Task: estimate the r²SCAN+rVV10 result for the (0001) surface of CsLa2Y2Te5 (R-3m).
Answer: WF 1.65 eV

Q: What does r2SCAN give for the (20-1) surface of CrNb10VAsTe15 (Pm)?
A: The ΔE_N* (r2SCAN) is 1.00 eV.

Q: What does r2SCAN give for NaNbO2 (P63/mmc)?
A: The mean atomic volume is 10.9 Å³/atom.
In experiments on it, the volume is 11.01 Å³/atom (diffraction).

Task: estimate the r2SCAN result for CaIrO4 (P21).
Answer: net magnetization 0.00 μB/atom